First-principles data

Mg3Al2P4 (C2/c), at 6 GPa
functional: GW (G0W0 from HSE06)
theoretical band gap E_g: 2.0 eV

Zr3HfSe2Te6 (No. 10)
functional: hybrid DFT (HSE06)
theoretical band gap E_g: 0.0 eV

LiNaBi2S4 (No. 10)
functional: hybrid DFT (HSE06)
theoretical band gap E_g: 2.1 eV

C14H8Se2 (P21/c), on the lattice of C14H8S2
functional: HSE06+D3(BJ)
theoretical band gap E_g: 3.0 eV

TaNbNi4 (No. 164)
functional: HISS
theoretical band gap E_g: 0.0 eV

FeCo2Ge (No. 123)
functional: DFT (r2SCAN)
theoretical band gap E_g: 0.0 eV

In3B3PSb5 (Pmm2)
functional: hybrid DFT (HSE06)
theoretical band gap E_g: 0.0 eV

CoPtPdCu (P4mm), spins parallel
functional: LDA (VWN)
theoretical band gap E_g: 0.0 eV

Y6WS12 (No. 148), (0001) in-plane biaxial strain of -0.8%
functional: DFT (r2SCAN)
theoretical band gap E_g: 0.8 eV

chalcopyrite zinc silicon diphosphide, +1.6% biaxial strain parallel to (001), zero out-of-plane strain
functional: hybrid DFT (HSE06)
theoretical band gap E_g: 2.0 eV
experiment: ZnSiP2 (chalcopyrite, I-42d): band gap = 2.1 eV (earlier experiments on single crystals)

orthorhombic perovskite bismuth indate (No. 33), uniaxially strained by +0.8% along [010]
functional: DFT-PBEsol
theoretical band gap E_g: 2.8 eV

Ag2MgSiS2Se2 (No. 5)
functional: hybrid DFT (HSE06)
theoretical band gap E_g: 2.2 eV

YO2 (No. 12)
functional: HSE12s
theoretical band gap E_g: 6.2 eV

Fe7Pd2 (No. 164)
functional: SOGGA11
theoretical band gap E_g: 0.0 eV

Gd3Al5O12 (Ia-3d)
functional: hybrid DFT (HSE06)
theoretical band gap E_g: 5.8 eV
experiment: optical gap = 5.87 eV (garnet, UV/vis absorption)

Cu4CdHgBr8 (Amm2)
functional: SCAN+rVV10
theoretical band gap E_g: 0.5 eV

Li9BiSb2 (No. 71), +1.5% biaxial strain parallel to (001), zero out-of-plane strain
functional: DD-r2SCANH
remark: doubtful: the step to a band edge, which was taken from another method's bands, may not hold here
theoretical band gap E_g: 1.3 eV

BeCu2SnSe4 (No. 39)
functional: hybrid DFT (HSE06)
theoretical band gap E_g: 0.0 eV

ZrCrSb (Pnma)
functional: hybrid DFT (HSE06)
theoretical band gap E_g: 0.0 eV

BaPdSn2 (No. 63)
functional: HSEsol
theoretical band gap E_g: 0.0 eV

CS2 (P42/mnm), +0.75% biaxial strain in the (001) plane
functional: r2SCAN+D3(BJ)
theoretical band gap E_g: 3.2 eV

BaCaAl4O8 (No. 6)
functional: DFT-PBEsol
theoretical band gap E_g: 4.3 eV

UO2Br (No. 63), uniaxially strained by +2.4% along [100]
functional: HSE06+D3(BJ)
theoretical band gap E_g: 2.4 eV

thallium monofluoride (No. 57)
functional: hybrid DFT (HSE06)
theoretical band gap E_g: 3.6 eV

W3MoS8 (No. 44), pressure: 4 GPa
functional: GFN1-xTB (tight binding)
theoretical band gap E_g: 1.5 eV
experiment: Mo0.25W0.75S2 (alloy, P63/mmc): band gap = 2.27 eV (1 layer, 300 K, scanning tunnelling spectroscopy)

TiTa2NiSi4 (No. 25)
functional: hybrid DFT (HSE06)
theoretical band gap E_g: 0.0 eV

InGaP2 (No. 156), (0001) in-plane biaxial strain of -1.5%
functional: PBEsol+D3(BJ)
theoretical band gap E_g: 0.8 eV
experiment: InGaP2 (phase not stated): band gap = 1.83 eV (p-type)

Mg2MoO5 (No. 63)
functional: hybrid DFT (HSE06)
theoretical band gap E_g: 3.1 eV

YSc6InN8 (No. 12), (001) in-plane biaxial strain of +3%
functional: BLYP
theoretical band gap E_g: 0.5 eV

Sr2Ni6Sn (No. 12), uniaxially strained by -0.5% along [100]
functional: r2SCAN+SOC
theoretical band gap E_g: 0.0 eV

Cr4TiSe8 (No. 164)
functional: hybrid DFT (HSE06)
theoretical band gap E_g: 0.0 eV

W2B3 (No. 44), (100) in-plane biaxial strain of -0.5%
functional: DFT-PBEsol
theoretical band gap E_g: 0.0 eV